Ga2TeSe, sheet, +3% biaxial strain in its plane / hybrid DFT (HSE06) / calculated direct gap Eg,dir: 2.031 eV
trigonal RhRu (P3m1, No. 156) / revPBE / DOS within ~0.2 eV of EF: 1.086 states/eV per atom
hexagonal B4MoV (P-6m2, No. 187) / PET-OMat-S (machine-learned potential) / c44: 216.4 GPa
NiAs-type TiSb (P63/mmc) / DFT (LDA) / atomic volume: 20.6 Å3/atom; vs observed: volume = 22.91 Å³/atom (diffraction)